Simulation summary

Calculations on Nb₂W₃Ni (space group C2, monoclinic) (at 8 GPa) with HSE06 yield a volume of 15.4 A^3/atom. Calculations on Ti₂Ni₅ (space group R3̄m, rhombohedral) with r²SCAN yield a theoretical electronic band gap of 0.00 eV. With GGA-PBEsol, we obtain for Gd₄PtHg₂Ga (space group Pmmm, orthorhombic) (-1.5% uniaxial strain along [010]) an a-axis length of 3.619 Å, a unit cell dimension b of 6.968 Å, a c-axis length of 7.405 Å, a density ρ of 11.52 g/cm³, an avg. NN distance r_NN of 3.071 Å and a shortest Gd–X distance (X in the first shell) of 3.019 Å. With PBEsol+DMFT, we obtain for Mn₄NiAl₅ (space group P4/mmm, tetragonal) a largest local d moment surviving at long times in the paramagnet of 2.543 μ_B and a maximum instantaneous local moment of a d shell of 2.957 μ_B. With HSE06, we obtain for HfTe (space group P6₃/mmc, hexagonal) a theoretical electronic band gap of 0.00 eV. Calculations on B₅P₃As₂ (space group C2, monoclinic) with PET-MAD-S 1.6 (machine-learned potential) yield a lowest zone-center optical phonon frequency (negative if imaginary) of 223.3 1/cm. With r²SCAN, we obtain for ZnSnAs₂ (space group Cm, monoclinic) a volume of 25.3 A^3/atom. In experiments on ZnSnAs2 (I-42d), the volume is 25.04 Å³/atom (diffraction). With r²SCAN, we obtain for Cd₃Zn₂Se₃Te₂ (space group Cm, monoclinic) (-1.5% uniaxial strain along [100]) a maximum distance from Se to its first-shell neighbors of 2.682 Å and an average lateral strain of 0.479 %. Calculations on Ta₂O₅ (space group Pnma, orthorhombic) (on the lattice of V2O5) with LC-ωPBE yield a theoretical minimum vertical band gap of 10.46 eV and a median optical transition energy of 16.21 eV. Experiment gives unstrained Ta2O5 (Amm2) a band gap of 4.0 eV (powder, diffuse reflectance). Calculations on YAgSeTe (space group R3̄m, rhombohedral) with GGA-PBEsol yield a density ρ of 6.416 g/cm³, an avg. NN distance r_NN of 2.786 Å, an a-axis length of 4.546 Å, a c-axis length of 35.00 Å and a ⟨d⟩ from the Y site to its 7 NNs of 3.005 Å. With HSEsol, we obtain for Hf₂SSeTe₂ (space group Pmm2, orthorhombic) (at 2 GPa) a theoretical electronic band gap of 0.00 eV. Calculations on Al4ZrGeO10 (space group Amm2) with GGA-PBEsol yield an electron band mass of 0.54 m_e.